DFT results

monoclinic ordered Mg0.5Cd0.5WO4 (P2), [001] axis strained uniaxially by +3.6%
functional: PET-MAD-S 1.6+D3(BJ) (machine-learned potential)
atomic volume: 12 A^3/atom

rhombohedral lanthanum scandium aluminum oxide La2ScAlO6 (R-3), (0001) biaxial strain, ε = -1%
functional: DFT (PBEsol)
remark: doubtful
directional harmonic mean hole mass ⟨1/mh*⟩⁻¹: 1.633 mₑ

hexagonal LiHf5 intermetallic (P-62m)
functional: SevenNet-0 (machine-learned potential)
remark: without LO-TO splitting
maximum zone-center phonon frequency (no LO-TO splitting): 312 cm⁻¹

orthorhombic ordered Sn0.375Si0.125Ge0.5 (Amm2), [001] axis strained uniaxially by +1.6%
functional: DFT (PBE)
N(E) within ~0.2 eV of EF: 0.096 states/eV per atom
E_strain: 1.337 meV atom⁻¹
applied uniaxial stress (σ > 0 for tension): 0.971 GPa

anatase titanium dioxide
functional: r2SCAN meta-GGA
directional harmonic mean hole mass ⟨1/mh*⟩⁻¹: 1.462 mₑ
observed: hole mass = 0.8 m_e (anatase, 298 K)

Ba2Mn3F10 (C2/m)
functional: PBE+U
net magnetization: 0.0 μB per atom

TaZr2N3 (I4/mmm)
functional: DFT (PBEsol)
a-axis lattice constant: 3.178 angstrom
length of lattice vector c: 13.46 angstrom
D_calc: 9.907 g/cc
mean nearest-neighbor separation: 2.218 angstrom

trigonal Ge2Ga2Te5 (P-3m1)
functional: rev-vdW-DF2
atomic volume: 27 A^3/atom

tetragonal cerium lanthanum cobalt silicide CeLaCo2Si2 (P4mm), (001) biaxial strain, ε = -0.5%
functional: DFT (PBEsol)
out-of-plane strain normal to (001): 0.620 %

BaSrRu2O6 (Amm2), +0.5% uniaxial strain along [100]
functional: DFT (PBE)
remark: doubtful
net magnetization: 0.1 μB per atom

tetragonal dysprosium copper nickel antimonide DyCuNiSb2 (P4/nmm)
functional: DFT (PBE)
formation enthalpy: -0.5 eV/atom

tetragonal AsF5 (arsenic pentafluoride) (I4/m)
functional: DFT-LDA
atomic volume: 12 A^3/atom
observed: AsF5 (P63/mmc): volume = 15.42 Å³/atom (diffraction)

cubic SrO (strontium oxide) (Fm-3m), keeping the BaO lattice
functional: DFT (PBE)
mean nearest-neighbor separation: 2.807 angstrom
⟨d⟩ from the Sr site to its 6 NNs: 2.807 angstrom

cubic cesium thallium nickel fluoride Cs2TlNiF6 (Fm-3m)
functional: PET-OMat-S (machine-learned potential)
longitudinal wave speed cL in a polycrystal: 3.655 km s⁻¹
S-wave velocity of the polycrystalline material: 1.972 km s⁻¹
Debye temperature from elastic constants: 248.7 K

tetragonal Fe4Ni intermetallic (I4/mmm)
functional: r2SCAN meta-GGA
net magnetization: 2.3 μB per atom
observed: Fe0.8Ni0.2 (alloy): saturation moment per atom = 2.22 μB

orthorhombic potassium sodium cobalt fluoride KNaCoF4 (Fmm2)
functional: r2SCAN meta-GGA
remark: doubtful: the cell isn't fully relaxed
net magnetization: 0.0 μB per atom